ordered Cd$_{0.5}$Mg$_{0.5}$SnO$_3$ [#146] (-1.2% biaxial strain in the (11-20) plane) was studied in MACE-MPA-0 (machine-learned potential), where its cell volume per atom equals 12.3 A^3/atom.
L10 PtNi [#123] was studied in SevenNet-0 (machine-learned potential), where its cell volume per atom equals 13.4 A^3/atom.
PtCo$_7$Fe$_8$ [#123] was studied in PBE, where its cell volume per atom equals 11.8 A^3/atom.
Within MACE-MPA-0 (machine-learned potential), Ti3V2N5 [R-3m] (at 15 GPa) is found to have a cell volume per atom of 8.7 A^3/atom.
Within PET-OMat-S (machine-learned potential), CuRu$_7$ [#123] is found to have a cell volume per atom of 14.0 A^3/atom.
In2CTe [R-3m] was studied in PBE, where its cell volume per atom equals 20.9 A^3/atom.
Al$_4$NiRu [#139] (-1% biaxial strain in the (001) plane) was studied in PBEsol, where its cell volume per atom equals 15.6 A^3/atom.
ordered Sn$_{0.5}$Ge$_{0.25}$Si$_{0.25}$ [#25] was studied in PBEsol, where its cell volume per atom equals 27.6 A^3/atom.
antifluorite PbMg$_2$ (-1.5% biaxial strain in the (001) plane) was studied in PBEsol, where its cell volume per atom equals 26.5 A^3/atom. In experiments on unstrained PbMg2 (Fm-3m), the volume is 26.38 Å³/atom (293 K, diffraction).
ordered Si$_{0.0625}$Ge$_{0.9375}$ [#156] was studied in r2SCAN, where its cell volume per atom equals 22.6 A^3/atom.
Within GFN1-xTB (tight binding), BP [#194] (-1% uniaxial strain along [1-100]) is found to have a cell volume per atom of 15.6 A^3/atom. In the lab, unstrained BP (F-43m) shows a volume of 11.77 Å³/atom (diffraction).
Ti$_5$CN$_4$ [#166] (+2% biaxial strain in the (0001) plane) was studied in GFN1-xTB (tight binding), where its cell volume per atom equals 9.6 A^3/atom.
Within r2SCAN, ordered Hf$_{0.25}$Zr$_{0.75}$O$_2$ [#65] is found to have a cell volume per atom of 10.9 A^3/atom.
ordered BaHfSe$_{1.5}$Te$_{1.5}$ [#187] was studied in PBEsol, where its cell volume per atom equals 31.1 A^3/atom.
low kalsilite (AlKSiO$_4$) was studied in SevenNet-l3i5 (machine-learned potential), where its cell volume per atom equals 15.0 A^3/atom. Experiment gives it a volume of 14.32 Å³/atom (diffraction).
MgI$_2$ [#166] (-0.8% biaxial strain in the (0001) plane) was studied in vdW-DF, where its cell volume per atom equals 36.4 A^3/atom. In the lab, unstrained MgI2 (P-3m1) shows a volume of 34.18 Å³/atom (150 K, diffraction).
TlAgLu$_2$ [#225] (at 6 GPa) was studied in rev-vdW-DF2, where its cell volume per atom equals 22.1 A^3/atom.
Within PET-MAD-S 1.6 (machine-learned potential), Mg2Zn3SeTe4 [Imm2] is found to have a cell volume per atom of 29.1 A^3/atom.
Ga$_3$SbAs$_2$ [#156] was studied in PBEsol, where its cell volume per atom equals 24.7 A^3/atom.
Zr3CN2 [P-3m1] (+1.5% biaxial strain in the (11-20) plane) was studied in PBEsol, where its cell volume per atom equals 12.4 A^3/atom.
Within PBE, ordered Zr$_{0.4}$Ti$_{0.6}$N [#12] (+1.2% uniaxial strain along [001]) is found to have a cell volume per atom of 10.8 A^3/atom.
Within PET-OMat-S+D3(BJ) (machine-learned potential), ordered MoSe$_{1.75}$Te$_{0.25}$ [#8] (-1% uniaxial strain along [001]) is found to have a cell volume per atom of 20.3 A^3/atom.
Zr$_2$MgO$_5$ [#63] was studied in rigid-ion Morse (force field), where its cell volume per atom equals 13.8 A^3/atom.
ordered Ta$_{0.5}$Nb$_{0.5}$P [#25] (Pmm2 order with 25% unlike pairs) was studied in PBE, where its cell volume per atom equals 15.9 A^3/atom.